Simulation summary

Experiment gives Ag (P63/mmc) a volume of 18.04 Å³/atom (diffraction). Calculations on 4H-Ag with CHGNet 0.3.0 (machine-learned potential) yield a cell volume per atom of 18.0 Å3/atom. With HSE, we obtain for ordered In0.5Al0.5As0.5P0.25Sb0.25 [#8] a cell volume per atom of 26.2 Å3/atom.